First-principles data

| compound | symmetry | system | theory | remark | conduction band minimum below the vacuum level [eV] | lab value |
|---|---|---|---|---|---|---|
| rock-salt PbTe | Fm-3m | (001) surface, 16.4 Å film | PBEsol | - | 3.7 | PbTe (Fm-3m): electron affinity 4.6 eV |
| ordered Ge0.8Si0.2(100) slab | C2/m, monoclinic | 5.7 Å thick hydrogen-passivated film | PBEsol | - | 3.4 | - |
| ordered Sn0.25Si0.25Ge0.5(11-20) slab | R3m, rhombohedral | 4.1 Å thick hydrogen-passivated film | WC | - | 3.1 | - |
| ordered In0.8Ga0.2P0.8As0.2(010) slab | Cm, monoclinic | t_film = 4.1 Å | PBE+D3(BJ) | - | 3.5 | - |
| ordered Ga0.75Al0.25N(010) slab | Cm, monoclinic | t_film = 6.3 Å | LDA | - | 4.2 | - |
| ordered In0.4Ga0.2Al0.4P(11-20) slab | R3m, rhombohedral | t_film = 4.0 Å | LDA | - | 3.9 | - |
| Hf2Se6Zr | C2/m, monoclinic | sheet, 2 ML | LDA | - | 5.4 | - |
| BeSTeZn(010) slab | Cm, monoclinic | t_film = 3.9 Å | PBEsol | - | 2.9 | - |
| F3Rh(11-20) slab | R-3c, rhombohedral | t_film = 4.9 Å | BLYP | - | 6.5 | - |
| BN | P-6m2, hexagonal | sheet, 3 ML | r2SCAN | - | 1.0 | BN (cubic, F-43m): electron affinity -0.3 eV |
| Pt3S2Se4(010) slab | Cm, monoclinic | t_film = 3.7 Å | LDA | - | 4.7 | - |
| ordered Si0.5Ge0.25Sn0.25(11-20) slab | R3m, rhombohedral | 6.1 Å thick hydrogen-passivated film | PBEsol | - | 3.4 | - |
| zinc-blende InP | F-43m | (110) surface, 18.7 Å film | PBE+D4 | - | 4.3 | electron affinity 4.38 eV (single crystal, (110) face, photoelectric threshold minus gap) |
| CsCl-type BrRb(110) slab | Pm-3m, cubic | t_film = 14.4 Å | PBE+D3 | - | 1.5 | - |
| orthorhombic GeS | Pnma, orthorhombic | sheet, 1 monolayer | LDA | doubtful: it relaxed to a cell whose proportions differ from the given one's by over 8% | 3.5 | GeS (Pnma): electron affinity 4.11 eV (photoemission ionisation energy minus band gap) |
| In2NP(11-20) slab | P3m1, trigonal | t_film = 7.6 Å | PBEsol | - | 4.6 | - |
| HfO4Sn(010) slab | P21/m, monoclinic | t_film = 6.9 Å | revPBE | - | 3.8 | - |
| AsSbSrZn2(11-20) slab | P3m1, trigonal | t_film = 4.3 Å | PBE | - | 2.8 | - |
| 3C-CSi(110) slab | F-43m, cubic | 9.2 Å thick hydrogen-passivated film | PBE | - | 3.1 | - |
| AsGa3Sb2(100) slab | I-4m2, tetragonal | t_film = 6.3 Å | HSE06 | - | 4.5 | - |
| ordered Mg0.75Zn0.25O(110) slab | P4/mmm, tetragonal | t_film = 10.7 Å | PBE | - | 2.5 | - |
| CdI2-type Se2Sn | - | sheet, 3 ML | PBE+D3 | - | 5.4 | Se2Sn (P-3m1): electron affinity 5.18 eV (n-type) |
| SSeW | - | neutral V(W) in a sheet, periodic cell with 36 atoms | HSE06 | doubtful | 5.3 | - |
| hexagonal LaCl3 | P63/m | (0001) surface, 6.5 Å film | HSE06 | - | 2.2 | - |